Simulation summary

| compound | symmetry | system | expt. | functional | remark | result |
|---|---|---|---|---|---|---|
| Ga3Sc2 | P4/m | - | - | DFT-r2SCAN | - | formation energy per atom -0.6 eV/atom |
| OsTa3 | P4/mmm | - | - | DFT-r2SCAN | - | ρ 18.02 g/cc; energy above the convex hull of competing phases 55 meV/atom; crystal binding energy relative to isolated atoms 8.32 eV/atom; electronic density of states at the Fermi level N(EF) 0.34 per eV per atom |
| TaNS | P3m1 | - | - | DFT-HSE06 | - | calculated direct band gap 1.91 eV |
| ScMnCo2Si2 | P21/m | - | - | DFT-r2SCAN | - | largest local moment 3.58 μB; magnetization 0.00 T; magnitude of the spin polarisation P at the Fermi energy 0.0 %; min(E_non-FM) − EFM -15.6 meV per magnetic atom |
| TaSiI3Cl5 | Pm | - | - | DFT-HSE06 | - | calculated direct band gap 2.29 eV |
| Ni16Mn6As7 | Fm-3m | - | - | DFT-r2SCAN | the magnetic order is undecided | largest local moment 3.93 μB; magnetization 0.84 T; magnitude of the spin polarisation P at the Fermi energy 40 % |
| Rb2FeSO4F2 | P21 | - | - | r2SCAN+U | - | ρ 3.42 g/cc; energy above the convex hull of competing phases 40 meV/atom |
| Co2MgO3 | P-3m1 | - | - | r2SCAN+U | - | volume 10 Å³/atom |
| C40 titanium disilicide | - | - | TiSi2 (Fddd): density = 4.07 g/cm³ | DFT-r2SCAN | - | ρ 4.12 g/cc; energy above the convex hull of competing phases 38 meV/atom; crystal binding energy relative to isolated atoms 5.18 eV/atom; electronic density of states at the Fermi level N(EF) 0.39 per eV per atom |
| Ni3RbO4 | P4/mmm | - | - | DFT-HSE06 | - | calculated E_gap 2.2 eV |
| TaW2BP2 | Amm2 | - | - | DFT-PBE | - | net spin moment 0.0 μB per atom |
| Ti3NTe | Cmcm | - | - | DFT-r2SCAN | - | ρ 6.30 g/cc; energy above the convex hull of competing phases 107 meV/atom; crystal binding energy relative to isolated atoms 5.31 eV/atom; electronic density of states at the Fermi level N(EF) 0.79 per eV per atom |
| Cr2Al2Bi2O9 | Pbam | - | - | DFT-r2SCAN | - | formation energy per atom -2.2 eV/atom |
| chromium antimonate | Cmmm | - | - | DFT-r2SCAN | - | ρ 6.11 g/cc; energy above the convex hull of competing phases 10 meV/atom; crystal binding energy relative to isolated atoms 4.84 eV/atom |
| gold monochloride | I41/amd | - | density = 7.57 g/cm³ | r2SCAN+D4 | - | ρ 7.75 g/cc; energy above the convex hull of competing phases -5 meV/atom |
| lithium indium sulfide | Pm | - | LiInS2 (orthorhombic, Pna21): band gap = 3.57 eV (direct) | DFT-r2SCAN | - | calculated direct band gap 1.71 eV |
| MoW3O8 | P1 | - | - | DFT-r2SCAN | - | bulk elastic modulus 293 GPa |
| magnesium dichloride | Pnma | - | MgCl2 (R-3m): density = 2.3 g/cm³ (298 K), cohesive energy = 256.9 kcal/mol | DFT-PBE | - | ρ 2.25 g/cc; energy above the convex hull of competing phases 22 meV/atom; crystal binding energy relative to isolated atoms 3.34 eV/atom |
| WCr7Na8O16 | P2/m | - | - | r2SCAN+U | - | largest local moment 2.45 μB; magnetization 0.00 T; min(E_non-FM) − EFM -59 meV per magnetic atom |
| Cr2MoO6 | P21212 | - | - | r2SCAN+U | - | net spin moment 0.7 μB per atom |
| AlAu4 | P-421c | - | AlAu4 (P213): volume = 16.59 Å³/atom (diffraction) | DFT-r2SCAN | - | volume 17 Å³/atom |
| SrAs2S4 | P1 | - | - | DFT-r2SCAN | - | volume 27 Å³/atom |
| Be2Ni3Sb2 | R-3m | no spin | - | r2SCAN+rVV10 | - | calculated E_gap 0.0 eV |
| Rb2AuP | Cmcm | - | - | DFT-PBE | - | ρ 5.06 g/cc; energy above the convex hull of competing phases -44 meV/atom; crystal binding energy relative to isolated atoms 2.49 eV/atom |